DFT results

Q: What does DFT (PBEsol) give for L21 Co2MnGa?
A: The net magnetic moment μ is 1.02 μ_B/atom.
Measurements on Co2MnGa (Fm-3m) find a saturation moment per atom of 1.01 μB (L21, spontaneous magnetisation at 4.2 or 5 K).

Task: estimate the hybrid DFT (HSE06) result for tetragonal lead hafnium nitride PbHfN2 in P4/nmm (on the lattice of BaHfN2).
Answer: electron band mass 0.26 m0

Task: estimate the HSE06+BSE result for pyrite-type PtN2 (+0.5% uniaxial strain along [001]).
Answer: refractive index at 589 nm including excitonic effects 4.661

Q: What does hybrid DFT (HSE06) give for cubic V-Cr-Fe compound V2CrFe in Fm-3m (+1.5% shear strain between [110] and [001])?
A: The calculated band gap Eg is 0.00 eV.

Task: estimate the DFT (PBEsol) result for monoclinic cobalt palladium telluride Co3PdTe8 in C2/m (+1.6% uniaxial strain along [010]).
Answer: V/N 22.3 Å3/atom

Q: What does DFT (PBEsol) give for tetragonal Pd-In compound Pd7In in I4/mmm (-4.5% uniaxial strain along [001], other dimensions held) (remark: doubtful)?
A: The E_strain is 23.95 meV/atom.

Q: What does DFT (r2SCAN) give for PtAgIr6 in P4/mmm?
A: The bulk modulus K is 314 GPa.

Task: estimate the PBEsol+SOC result for tetragonal barium lanthanum manganese sulfide BaLaMn2S5 in P4/mmm (-1.5% biaxial strain in the (001) plane).
Answer: net magnetic moment μ 0.92 μ_B/atom

Q: What does PET-MAD-S 1.6 (machine-learned potential) give for hexagonal Ru-Pt compound Ru9Pt in P-6m2?
A: The V/N is 13.7 Å3/atom.

Q: What does PET-MAD-S 1.6 (machine-learned potential) give for orthorhombic barium silver zinc antimonide BaAg2ZnSb in Imm2?
A: The lowest optical phonon frequency at Γ (imaginary shown as negative) is 42.90 cm^-1.

Task: estimate the rVV10 result for tetragonal Pt-Pd-Cu compound Pt3Pd4Cu in I4/mmm (at 15 GPa).
Answer: density of states within about 0.2 eV of the Fermi energy 1.373 states/eV per atom

Q: What does DFT (LDA) give for SiAs in Pnnm (at 8 GPa)?
A: The calculated band gap Eg is 0.00 eV.
In experiments on SiAs (C2/m) at ambient pressure, the band gap is 1.45 eV (powder, diffuse reflectance).

Q: What does DFT (PBEsol) give for tetragonal copper thallium telluride CuTlTe2 in I-42d (on the lattice of CuInTe2)?
A: The density of states within about 0.2 eV of the Fermi energy is 0.106 states/eV per atom.

Q: What does rSCAN give for rhombohedral hafnium niobium oxide HfNb3O8 in R-3m?
A: The density of states within about 0.4 eV of the Fermi energy is 0.803 states/eV per atom.

Q: What does GAM give for tetragonal sodium praseodymium ruthenium hydride NaPrRuH6 in P4/nmm?
A: The V/N is 11.8 Å3/atom.

Task: estimate the PET-MAD-S 1.6 (machine-learned potential) result for WGaF6 in F-43m.
Answer: E_form -2.40 eV/atom

Q: What does DFT (r2SCAN) give for rhombohedral Ti-Ni-Cu compound Ti2Ni3Cu3 in R32?
A: The calculated band gap Eg is 0.00 eV.

Task: estimate the HSE03 result for orthorhombic strontium cobalt oxide SrCo2O3 in Cmmm (+2.25% shear strain between [001] and [010]) (remark: doubtful).
Answer: largest on-site spin moment 1.711 μ_B

Q: What does EAM (force field) give for monoclinic ordered NiZr0.5Ti0.5 in C2/m (at 2.5 GPa) (remark: doubtful: it relaxed to a cell whose proportions differ from the given one's by over 8%)?
A: The V/N is 14.7 Å3/atom.

Task: estimate the hybrid DFT (HSE06) result for orthorhombic lanthanum niobium oxide La3NbO7 in Cmcm (+3.6% shear strain between [001] and [100]).
Answer: calculated min. direct gap 4.588 eV, E_strain 5.601 meV/atom and shear stress 3.334 GPa

Task: estimate the r2SCAN+SOC result for triclinic MnC18N5H16O4 in P-1 (+4.5% uniaxial strain along [001], other dimensions held).
Answer: net magnetic moment μ 0.09 μ_B/atom

Q: What does DFT (r2SCAN) give for orthorhombic Ba-Cu-Zn compound BaCuZn2 in Cmcm (+3% biaxial strain in the (100) plane)?
A: The E_strain is 9.075 meV/atom and the average in-plane stress (tensile positive) is 1.839 GPa.

Q: What does hybrid DFT (HSE06) give for cubic calcium aluminum niobium oxide Ca2AlNbO6 in Fm-3m (on the lattice of Sr2AlNbO6)?
A: The Poisson's ratio (Hill) is 0.241, the vL (polycrystal) is 8.319 km s⁻¹, the speed of sound (shear waves, polycrystal) is 4.861 km s⁻¹ and the elastic Debye temperature θD is 706.2 K.

Q: What does hybrid DFT (HSE06) give for tetragonal MgIn2SiN4 in I-42m (+2.4% biaxial strain in the (001) plane)?
A: The lattice parameter along the a axis is 4.896 Å, the cell length c is 8.708 Å, the density ρ is 5.378 g cm⁻³, the mean nearest-neighbour distance is 1.912 Å, the minimum first-shell coordination distance d_min of Si is 1.767 Å and the first-shell Si bond distance (max.) is 1.767 Å.

Q: What does PET-OMAD-S+D3(BJ) (machine-learned potential) give for In3Ga2AlP6 in Pm?
A: The V/N is 22.0 Å3/atom.

Q: What does MACE-MPA-0 (machine-learned potential) give for tetragonal lutetium nickel manganese germanide Lu2Ni3MnGe4 in P-4m2?
A: The bulk modulus K is 105 GPa.

Task: estimate the PBE0 result for monoclinic HfZrTiS3Se3 in Cm.
Answer: calculated min. direct gap 1.659 eV and median of the energy distribution of optical transitions 4.617 eV

Task: estimate the DFT (r2SCAN) result for a free-standing 2D crystal of FeOCl (remark: not the ground state).
Answer: net magnetic moment μ 1.67 μ_B/atom

Q: What does DFT (r2SCAN) give for NbCrMo2C2N2 in P-3m1 (+3% uniaxial strain along [11-20], other dimensions held)?
A: The density of states within about 0.4 eV of the Fermi energy is 0.410 states/eV per atom, the E_strain is 15.03 meV/atom and the uniaxial stress (tension positive) is 15.84 GPa.

Q: What does MACE-MPA-0+D3(BJ) (machine-learned potential) give for tetragonal GeCl4 in I-42m (at 6 GPa)?
A: The V/N is 21.4 Å3/atom.
When GeCl4 (P21/c) at ambient pressure is measured, the volume is 29.76 Å³/atom (193 K, diffraction).

Q: What does DFT (LDA) give for orthorhombic perovskite BaTiO3?
A: The calculated band gap Eg is 2.31 eV.
As measured, BaTiO3 (tetragonal, P4mm) has a band gap of 3.3 eV.

Task: estimate the SOGGA result for orthorhombic rhenium platinum oxide RePt3O6 in Cmmm (on the lattice of MnPt3O6).
Answer: density of states within about 0.2 eV of the Fermi energy 0.518 states/eV per atom